DFT results

Ti6MoCo5 (space group Cmmm); r2SCAN meta-GGA; formation energy from the elements: -0.28 eV per atom
Ba2Au5Ga (space group I4mm); DFT (PBEsol); formation energy from the elements: -0.52 eV per atom
NaAgTe2O7 (space group Imma); SevenNet-0 (machine-learned potential); formation energy from the elements: -1.01 eV per atom
Zr2InGa2 (space group P4/mbm); PET-OMAD-S (machine-learned potential); formation energy from the elements: -0.53 eV per atom
H3CdSI3 (space group P1), two-dimensional structure, 1-layer slab; DFT-LDA (remark: doubtful: it includes the strain energy of another functional's geometry); formation energy from the elements: -0.54 eV per atom
Mg3PtPd2 (space group P4/mmm); vdW-DF-cx (remark: doubtful: it includes the strain energy of another functional's geometry); formation energy from the elements: -0.73 eV per atom
InGa2AlSe6 (space group C2/c); DFT-LDA (remark: doubtful: it includes the strain energy of another functional's geometry); formation energy from the elements: -0.59 eV per atom
GaBAs2 (space group P3m1); DFT-LDA (remark: doubtful: it includes the strain energy of another functional's geometry); formation energy from the elements: 0.07 eV per atom
Y8Cu5AuZn2 (space group I4/mmm); DFT (PBEsol); formation energy from the elements: -0.34 eV per atom
Pd3Se (space group Cmcm); r2SCAN+SOC (remark: doubtful: it includes the strain energy of another functional's geometry); formation energy from the elements: -0.19 eV per atom
MgCuHfO4 (space group Imma); MACE-MPA-0 (machine-learned potential); formation energy from the elements: -2.45 eV per atom
BaPdGe2 (space group R-3m); r2SCAN+SOC (remark: doubtful: it includes the strain energy of another functional's geometry); formation energy from the elements: -0.66 eV per atom
CdSnHg2Se4 (space group Pmn2_1); DFT (PBEsol); formation energy from the elements: -0.25 eV per atom
ZnIr2Sn2 (space group P-3m1); HSE06 hybrid DFT (remark: doubtful: it includes the strain energy of another functional's geometry); formation energy from the elements: -0.31 eV per atom
Hf6MoAl (space group I4/mmm); N12 (remark: doubtful: it includes the strain energy of another functional's geometry); formation energy from the elements: -0.12 eV per atom
NiAu5In4 (space group C2/m); DFT (PBEsol); formation energy from the elements: -0.16 eV per atom
TaOBr2I (space group C2/m); r2SCAN+D3(BJ); formation energy from the elements: -1.71 eV per atom
ordered CaAg2Sn1.5Ge0.5 (space group Amm2); MS-PBEl (remark: doubtful: it includes the strain energy of another functional's geometry); formation energy from the elements: -0.35 eV per atom
ordered Rb0.75K1.25PdSSe (space group P1); AM05 (remark: doubtful: it includes the strain energy of another functional's geometry); formation energy from the elements: -0.85 eV per atom
BaY2O2 (space group I4/mmm); OFR2 (remark: doubtful: it includes the strain energy of another functional's geometry); formation energy from the elements: -2.40 eV per atom
9R-BaSiO3; DFT (PBEsol); formation energy from the elements: -2.82 eV per atom [lab value: BaSiO3 (P212121): formation enthalpy -1623 kJ/mol, or -3.365 eV/atom (tabulated standard value)]
Fe2CoPt3 (space group P2/m); r2SCAN+rVV10 (remark: doubtful: it includes the strain energy of another functional's geometry); formation energy from the elements: -0.28 eV per atom
Fr4NaAg3S4 (space group C2/m); DFT (PBEsol); formation energy from the elements: -0.69 eV per atom
ordered BeSn0.5Si0.5As2 (space group I-4); PET-MAD-S 1.6 (machine-learned potential); formation energy from the elements: -0.26 eV per atom
Hf3TiBi4 (space group Pmmn), sheet, 1 layer; DFT-LDA (remark: doubtful: it includes the strain energy of another functional's geometry); formation energy from the elements: -0.08 eV per atom
MgSn4ZnO6 (space group Cm); r2SCAN+D3(BJ); formation energy from the elements: -1.53 eV per atom
AgAuInBSe4 (space group I-4); PET-OMat-S (machine-learned potential); formation energy from the elements: -0.18 eV per atom
Sc4AsTe4 (space group C2/m); HSE06 hybrid DFT (remark: doubtful: it includes the strain energy of another functional's geometry); formation energy from the elements: -1.49 eV per atom
CsCuCdSe2 (space group Cmme); vdW-DF2; formation energy from the elements: -0.78 eV per atom
ordered Mg0.4Cd0.6Se0.2Te0.8 (space group R3m); MACE-MPA-0 (machine-learned potential); formation energy from the elements: -0.69 eV per atom
Al4P3N (space group Pm-3m); LAK; formation energy from the elements: -0.14 eV per atom
ScInAlN3 (space group C2/c); PET-OMat-S (machine-learned potential); formation energy from the elements: -0.86 eV per atom